DFT results

LDA run on HfPtS2Se2, sheet, +1.6% biaxial strain in its plane finished: calculated energy band gap = 0.62 eV
r2SCANh run on ordered InSe0.5S0.5 (R3m) finished: calculated energy band gap = 1.38 eV
HSEsol run on ZnAl2Se4 (C2) finished: calculated energy band gap = 3.05 eV [measured: ZnAl2Se4 (I-4): band gap = 3.52 eV (13 K, optical energy gap)]
r2SCAN run on PbRe2O6 (R-3m), +2.4% uniaxial strain along [0001], other dimensions held finished: calculated energy band gap = 0.00 eV
r2SCAN run on CuCoAl2 (P4/mmm) finished: calculated energy band gap = 0.00 eV
r2SCAN run on GeSn2C3 (P3m1), at 6 GPa finished: calculated energy band gap = 0.00 eV
PBEsol run on CuS (P42/mmc), +3% uniaxial strain along [110], other dimensions held finished: calculated energy band gap = 0.00 eV
PW91 run on Rh3Te8 (R-3), -1.5% uniaxial strain along [1-100] finished: calculated energy band gap = 0.00 eV